DFT results

formula & symmetry & method & result & observed \\
\hline
VO2 & P21/c & HSE06 & mean atomic volume 11 Å3/atom & volume 9.84 Å³/atom (diffraction) \\
BaAl2O4 & P6322 & r2SCAN & shear modulus G 40.1 GPa; elastic modulus (E) 105 GPa & - \\
monoclinic Rb₃LiBe₄As₄ & No. 11 & HSE06 & calculated smallest direct band-gap energy Eg,dir 1.64 eV & - \\
tetragonal Ca₃H₄Te & No. 123 & HSE06 & calculated smallest direct band-gap energy Eg,dir 2.28 eV & - \\